First-principles data

[DFT-PBEsol] SrSc2PbO6 (P4/mmm): cell parameter a = 4.085 angstrom, cell length c = 8.193 angstrom, mass density = 5.837 g cm⁻³, mean nearest-neighbour (NN) spacing = 2.208 angstrom, minimum first-shell distance around Pb = 2.889 angstrom, maximum first-shell Pb–neighbour separation r_max = 2.953 angstrom
[PW91] Ni3Fe (R-3m): DOS within ~0.2 eV of EF = 1.134 states/eV per atom, mean Fermi velocity ⟨vF⟩ = 2.831 10⁵ m/s, spin polarisation of the electronic states near the Fermi level = -70.41 %, maximum local spin moment = 2.561 Bohr magnetons; vs experimental value: Ni3Fe (Pm-3m): ordered moment = 3 μB (for Fe, ordered alloy, approximate value, neutron scattering)
[GFN1-xTB (tight binding)] fcc Ir: Voigt–Reuss–Hill shear modulus = 109.4 GPa, Young's modulus (Voigt–Reuss–Hill average) = 280.0 GPa, elastic constant C11 = 350.1 GPa, elastic constant C12 = 142.5 GPa, elastic constant C44 = 113.3 GPa, Poisson's ratio (Voigt–Reuss–Hill average) = 0.280; vs experimental value: shear modulus = 214 GPa, Young's modulus = 510 GPa (298 K, annealed), C11 = 580 GPa (single crystal, 300 K), C12 = 242 GPa (single crystal, 300 K), C44 = 270 GPa (0 K), Poisson's ratio = 0.26 (fcc, 293 K)
[MACE-MPA-0 (machine-learned potential)] HfNbN2 (P-6m2): elastic constant C44 = 163.3 GPa, Poisson's ratio (Voigt–Reuss–Hill average) = 0.275, longitudinal sound velocity vl (polycrystalline) = 6.907 km s⁻¹, polycrystalline transverse sound velocity = 3.847 km s⁻¹, Debye temperature from elastic constants = 571.4 K